First-principles data

Calculations on a two-dimensional (2D) nanosheet of Bi$_{2}$S$_{3}$ with DFT (PBEsol) yield a VBM depth below vacuum of 6.5 eV.
Calculations on a (11-20) slab of α-LiGaO$_{2}$ (space group #166) (7.3 Å slab) with WC yield a VBM depth below vacuum of 5.8 eV.
With DFT (PBE), we obtain for a (11-20) slab of Al$_{5}$P$_{3}$N$_{2}$ (space group #160) (5.4 Å slab) a VBM depth below vacuum of 5.3 eV.
With revPBE, we obtain for a (110) slab of chalcopyrite AgGaS$_{2}$ (space group #122) (6.0 Å slab) a VBM depth below vacuum of 5.9 eV.
With DFT (LDA), we obtain for a two-dimensional (2D) nanosheet of rhombohedral WS$_{2}$ (1 monolayer) a VBM depth below vacuum of 5.9 eV. In experiments on WS2 (R3m), the ionisation energy is 5.74 eV (film, 1 layer).
With DFT (LDA), we obtain for the (11-20) surface of Mg4SSe3 (space group R3m) (6.2 Å film) a VBM depth below vacuum of 6.1 eV.
With DFT (PBE), we obtain for a (010) slab of Ta$_{2}$AsP (space group #44) (3.4 Å slab) a VBM depth below vacuum of 4.8 eV.
Calculations on a two-dimensional (2D) nanosheet of GaTe with PBE+D3(BJ) yield a VBM depth below vacuum of 5.3 eV.
Calculations on a (100) slab of YSc$_{2}$InN$_{4}$ (space group #139) (9.3 Å slab) with DFT (PBEsol) yield a VBM depth below vacuum of 3.7 eV.
Calculations on a two-dimensional (2D) nanosheet of In$_{2}$SeS (space group #160) (2-layer) with PBE+D3(BJ) (remark: doubtful) yield a VBM depth below vacuum of 6.0 eV.
Calculations on a (110) slab of SnGe (space group #216) (hydrogen-terminated film, 11.0 Å thick) with DFT (PBE) yield a VBM depth below vacuum of 4.5 eV.
Calculations on a two-dimensional (2D) nanosheet of InGaSe$_{2}$ (space group #156) (1 monolayer) with hybrid DFT (HSE06) (remark: doubtful) yield a VBM depth below vacuum of 6.6 eV.
With DFT (PBEsol), we obtain for a (11-20) slab of ScAlP$_{2}$ (space group #156) (8.0 Å slab) a VBM depth below vacuum of 5.1 eV.
With DFT (LDA), we obtain for a two-dimensional (2D) nanosheet of ZrSnS$_{4}$ (space group #10) (1 monolayer) a VBM depth below vacuum of 6.7 eV.
Calculations on the (11-20) surface of TlInS2-II (space group R-3m) (5.8 Å film) with DFT (LDA) yield a VBM depth below vacuum of 5.0 eV.
Calculations on the (110) surface of galena (PbS) (space group Fm-3m) (12.5 Å film) with hybrid DFT (HSE06) yield a VBM depth below vacuum of 4.9 eV. As measured, PbS (Fm-3m) has an ionisation energy of 5 eV (photoemission threshold).
Calculations on the (010) surface of TiSiN2O (space group Cc) (5.8 Å film) with PW91 yield a VBM depth below vacuum of 5.1 eV.
With hybrid DFT (HSE06), we obtain for the (100) surface of LaTeF (space group P4/nmm) (8.5 Å film) a VBM depth below vacuum of 5.3 eV.
With PBE0@PBE, we obtain for a (11-20) slab of CdZn$_{2}$Te$_{3}$ (space group #156) (8.7 Å slab) a VBM depth below vacuum of 6.1 eV.
Calculations on a (010) slab of Pb$_{3}$Sn$_{2}$S$_{5}$ (space group #12) (11.7 Å slab) with SCAN yield a VBM depth below vacuum of 4.5 eV.
With WC, we obtain for a (010) slab of HfZrO$_{4}$ (space group #65) (13.8 Å slab) a VBM depth below vacuum of 7.3 eV.
With PBEsol+D3, we obtain for a substitutional Al impurity at the Ge site in a sheet of Sb$_{2}$Ge$_{3}$O$_{9}$ (substituted fraction x = 1/6) a VBM depth below vacuum of 6.0 eV.
Calculations on a two-dimensional (2D) nanosheet of HfZr$_{2}$TiSe$_{8}$ (space group #10) (2-layer) with r2SCAN+rVV10 yield a VBM depth below vacuum of 5.8 eV.
With DFT (PBE), we obtain for the (111) surface of C (space group Fd-3m) (8.2 Å film, hydrogen-capped) a VBM depth below vacuum of 3.8 eV.
With DFT (PBEsol), we obtain for a two-dimensional (2D) nanosheet of Ge$_{2}$IBr$_{3}$ a VBM depth below vacuum of 6.1 eV.
With PBEsol+D3, we obtain for a sheet of beta-GaSe (space group P63/mmc) (1 layer) a VBM depth below vacuum of 5.8 eV. Measurements on GaSe (P-6m2) find an ionisation energy of 5.4 eV (ultraviolet photoemission in ultrahigh vacuum).
With hybrid DFT (HSE06), we obtain for a two-dimensional (2D) nanosheet of Mo$_{4}$SeS$_{3}$Te$_{4}$ (remark: doubtful) a VBM depth below vacuum of 6.2 eV.
With PBE+D3(BJ), we obtain for the (11-20) surface of Cd2AsCl (space group P3m1) (6.8 Å film) a VBM depth below vacuum of 5.2 eV.
Calculations on a (110) slab of SrH$_{2}$ (space group #225) (8.3 Å slab) with WC yield a VBM depth below vacuum of 3.3 eV.
With DFT (LDA), we obtain for a (11-20) slab of Al$_{2}$PAs (space group #160) (9.9 Å slab) a VBM depth below vacuum of 5.6 eV.
With LAK, we obtain for the (100) surface of Ag3PS4 (space group Pmn21) (11.3 Å film) a VBM depth below vacuum of 5.9 eV.
Calculations on the (110) surface of NaC (space group I41/acd) (7.2 Å film) with DFT (PBE) yield a VBM depth below vacuum of 4.9 eV.